Within vdW-DF, Ba2La2O2S3 [C2/m, #12] (remark: doubtful) is found to have a hole effective mass mh* harmonically averaged over directions of 3.005 m_0.
Al2Cu3Ge [R-3m, #166] was studied in PET-OMat-S (machine-learned potential), where its elastic stiffness coefficient c44 equals 11.97 GPa, its Poisson's ratio (Hill) equals 0.423, its longitudinal wave velocity of the polycrystalline aggregate equals 4.402 km s⁻¹, its transverse elastic wave velocity in the polycrystal equals 1.603 km s⁻¹ and its Debye temperature from elastic wave velocities equals 223.6 K.
Within r2SCAN, CaCd2Zn2Se5 [R3m, #160] is found to have a hole effective mass mh* harmonically averaged over directions of 0.407 m_0.
Within PBEsol, Ca2RuZn3 [R-3m] is found to have a compression modulus of 78 GPa.
Cd4HgSTe4 [R3m, #160] was studied in ωB97X (remark: doubtful: the k-mesh, or the interpolation on it, may be too coarse), where its computed bandgap equals 6.49 eV.
Within r2SCAN, Fe3Mo3Pt2 [R32, #155] (remark: doubtful: it relaxed to a cell whose proportions differ from the given one's by over 8%) is found to have a volume of 14.3 Å³ per atom.
Within rVV10, NbReMo2Se8 [Pmm2] (remark: without LO-TO splitting) is found to have a highest optical phonon frequency at Γ of 310 cm^-1.
Within HSE06, CuSi2 [Fm-3m, #225] is found to have a formation enthalpy of 0.31 eV per atom.
A15 W ((110) biaxial strain, ε = -2.4%) was studied in r2SCAN, where its lowest zone-centre optic mode frequency (negative when imaginary) equals 102.9 cm^-1.
Within PBEsol, Cu2GeSTe2 [Imm2] is found to have a volume of 23.2 Å³ per atom.
Mg2Hg4Se5S [Cm, #8] (+1.5% equibiaxial strain in (100), other strain components zero) was studied in r2SCAN+D4, where its E(ε) − E(0) equals 4.337 meV atom⁻¹ and its average of the two in-plane principal stresses (tension taken as positive) equals 1.636 GPa.
BAlAs2 [Pmm2, #25] ((001) biaxial strain, ε = -1.5%) was studied in HSE06, where its computed bandgap equals 0.76 eV.
CaCd2ZnS4 [R3m] (on the lattice of CaCd2ZnSe4) was studied in PBEsol, where its lowest zone-centre optic mode frequency (negative when imaginary) equals 35.60 cm^-1.
Within TPSSh, B20 RuSi (+0.5% [110] uniaxial strain) is found to have a computed bandgap of 0.68 eV. Measurements on unstrained RuSi (P213) find a band gap of 0.31 eV (activated resistivity).
Al2NP [P3m1, #156] (at 3 GPa) was studied in PBEsol, where its lowest zone-centre optic mode frequency (negative when imaginary) equals 57.45 cm^-1.
ZnSbAs [P3m1, #156] (same cell size and shape as HgSbAs) was studied in r2SCAN, where its ⟨dNN⟩ equals 2.857 Å.
Within PBE0+SOC, Tl2Ga2Se3Te [R3m, #160] ((0001) biaxial strain, ε = +1.6%) is found to have a computed minimum direct energy gap of 0.820 eV.
Within PBEsol, Pd4InGaAl4 [C2/m, #12] is found to have a longitudinal wave velocity of the polycrystalline aggregate of 5.425 km s⁻¹, a transverse elastic wave velocity in the polycrystal of 2.850 km s⁻¹ and a Debye temperature from elastic wave velocities of 372.4 K.
Within HSE06, Pt3Se6S2 [P1, #1] (remark: doubtful: the cell and its end members may not have kept one structure) is found to have a ΔE_mix vs. R-3 Pt3Se8 and R-3 Pt3S8 of 3.576 meV atom⁻¹.
Within PBE0, KTl2InBr4 [P2/m, #10] (-2.4% equibiaxial strain in (100), other strain components zero) is found to have a computed bandgap of 2.89 eV.
ScIn6GaN8 [P3m1] was studied in PET-OMAD-S (machine-learned potential), where its elastic stiffness coefficient c44 equals 44.75 GPa, its Poisson's ratio (Hill) equals 0.335, its longitudinal wave velocity of the polycrystalline aggregate equals 5.712 km s⁻¹, its transverse elastic wave velocity in the polycrystal equals 2.847 km s⁻¹ and its Debye temperature from elastic wave velocities equals 387.1 K.
Sr2LaTaO6 [R-3, #148] was studied in DD-RSH-CAM+SOC, where its computed minimum direct energy gap equals 6.734 eV.
NaSnAs [P6_3mc, #186] was studied in r2SCAN+rVV10, where its CBM effective mass equals 0.26 m_0.
CdZn5Se2Te4 [P3m1, #156] was studied in PET-OMAD-S (machine-learned potential) (remark: without LO-TO splitting), where its highest optical phonon frequency at Γ equals 224 cm^-1.